DFT results

According to r2SCAN+rVV10, rock-salt EuS (Fm-3m) has a cell volume per atom of 24.8 Å^3/atom. Measurements on it find a volume of 26.58 Å³/atom (diffraction).